Calculated properties

* (100)-oriented orthorhombic Ni₂GeSi surface (Pmn2₁), film 10.2 angstroms in thickness: DFT (PBEsol) density of states within about 0.2 eV of the Fermi energy 0.393 states/eV per atom
* (001)-oriented Pt2Mo-type VNi₂ surface (Immm), film 15.0 angstroms in thickness: DFT (PBEsol) density of states within about 0.2 eV of the Fermi energy 1.101 states/eV per atom
* orthorhombic Ta₂NbCN₂ (Amm2): DFT (PBE) density of states within about 0.2 eV of the Fermi energy 0.234 states/eV per atom, isotropic shear modulus μ (Hill approximation) 166.5 GPa, Young's modulus E in the Hill approximation 419.3 GPa, Poisson's ratio from the Hill-averaged bulk and shear moduli 0.259, polycrystalline longitudinal sound velocity 6.632 km/s, transverse sound velocity vt of the polycrystalline aggregate 3.783 km/s
* AgInBi (Imm2), (100) surface, 6.4 Å film: DFT (PBEsol) density of states within about 0.2 eV of the Fermi energy 0.356 states/eV per atom
* SrLa (P-6m2): DFT (PBEsol) density of states within about 0.2 eV of the Fermi energy 1.698 states/eV per atom, average electron speed at the Fermi level 2.132 10⁵ m/s, isotropic shear modulus μ (Hill approximation) 9.95 GPa, Young's modulus E in the Hill approximation 25.75 GPa, elastic stiffness c11 34.62 GPa, elastic stiffness c12 20.87 GPa
* (001)-oriented orthorhombic zirconium digermanide surface (Cmcm), film 3.8 angstroms in thickness: DFT (PBE) (remark: doubtful) density of states within about 0.2 eV of the Fermi energy 0.770 states/eV per atom
* L11 CoPt (R-3m): DFT-LDA density of states within about 0.2 eV of the Fermi energy 1.078 states/eV per atom, average electron speed at the Fermi level 3.891 10⁵ m/s, spin polarisation of the electronic states near the Fermi level -62.51 %, maximum atom-resolved spin moment 1.784 μ_B [lab value: CoPt (P4/mmm): ordered moment 1.7 μB (for Co, on a powder)]
* (10-10)-oriented trigonal MnNbAs₂ surface (P-3m1), film 9.3 angstroms in thickness: DFT (PBEsol) density of states within about 0.2 eV of the Fermi energy 0.729 states/eV per atom, spin polarisation of the electronic states near the Fermi level -32.01 %, maximum atom-resolved spin moment 3.602 μ_B
* (001)-oriented tetragonal WMo₂ surface (I4/mmm), film 18.8 angstroms in thickness: DFT (PBEsol) density of states within about 0.2 eV of the Fermi energy 0.800 states/eV per atom
* (100)-oriented monoclinic Hf₄AgIn surface (C2/m), film 17.5 angstroms in thickness: DFT (PBE) density of states within about 0.2 eV of the Fermi energy 1.109 states/eV per atom
* (100)-oriented orthorhombic TiMo surface (Cmmm), film 6.3 angstroms in thickness: DFT (PBE) density of states within about 0.2 eV of the Fermi energy 1.517 states/eV per atom
* (100)-oriented tetragonal LaCoSi surface (P4/nmm), film 6.0 angstroms in thickness: r2SCAN meta-GGA density of states within about 0.2 eV of the Fermi energy 0.847 states/eV per atom